r2SCAN meta-GGA predicts that Rh3IrP4Te4 (R3) has a volume of 18.6 Å³/atom. r2SCAN+rVV10 gives trigonal AsIn3Te2 (P-3m1, #164) a volume of 27.0 Å³/atom. When AlAs (F-43m) is measured, the volume is 22.67 Å³/atom (diffraction). r2SCAN meta-GGA gives orthorhombic aluminum arsenide (Pbam, #55) a volume of 23.3 Å³/atom. r2SCAN+rVV10 predicts that trigonal MoTc (P-3m1, #164) has a volume of 14.9 Å³/atom. Experimentally, NiAs2 (Pa-3) has a volume of 16.01 Å³/atom (diffraction). r2SCAN meta-GGA gives cubic nickel diarsenide a volume of 15.8 Å³/atom. r2SCAN meta-GGA predicts that rhombohedral B4NSc2V (R-3m, #166) has a volume of 9.4 Å³/atom. r2SCAN meta-GGA predicts that tetragonal Pd5SmZn2 (I4/mmm, #139) has a volume of 15.9 Å³/atom. r2SCAN meta-GGA gives Y2W3O12 (P-1) a volume of 13.5 Å³/atom. r2SCAN+rVV10 predicts that orthorhombic AuKNaSb (Pmmn, #59) has a volume of 28.9 Å³/atom. r2SCAN+U predicts that V2Mo2O11 (C2) has a volume of 14.5 Å³/atom. r2SCAN+rVV10 gives matlockite-type calcium fluorobromide a volume of 19.8 Å³/atom. r2SCAN meta-GGA gives trigonal Al2Co2Si (P-3m1, #164) a volume of 12.7 Å³/atom. r2SCAN meta-GGA gives orthorhombic Cu2LiSn (Pmmn, #59) a volume of 14.5 Å³/atom. r2SCAN meta-GGA predicts that monoclinic Hf2In8O15 (C2/c, #15) has a volume of 13.1 Å³/atom. DFT (PBEsol) predicts that cubic Al3Si (Pm-3m, #221) has a volume of 15.6 Å³/atom. r2SCAN meta-GGA gives IrPtP4 (P21/c) a volume of 15.5 Å³/atom. r2SCAN+U gives triclinic Cr4GeO18Ti5 (P-1, #2) a volume of 10.2 Å³/atom. r2SCAN meta-GGA predicts that orthorhombic Ir2O6PtSr (Cmmm, #65) has a volume of 12.2 Å³/atom. DFT (PBEsol) gives monoclinic N3Sc3Ti (Cm, #8) a volume of 12.3 Å³/atom. When PbSr2 (Pnma) is measured, the volume is 38.47 Å³/atom (diffraction). HSE06 hybrid DFT predicts that orthorhombic PbSr2 (Pnma, #62) has a volume of 39.4 Å³/atom. r2SCAN+rVV10 predicts that monoclinic N3O10RbTi (P2_1, #4) has a volume of 14.3 Å³/atom. DFT (PBEsol) gives hexagonal CHfLuPb (P6_3mc, #186) a volume of 18.8 Å³/atom. r2SCAN+rVV10 predicts that monoclinic Dy2NaNbO6 (P2_1/c, #14) has a volume of 12.4 Å³/atom. In the lab, Sm2O3 (C2/m) shows a volume of 14.97 Å³/atom (diffraction). r2SCAN meta-GGA gives monoclinic samarium oxide a volume of 14.9 Å³/atom.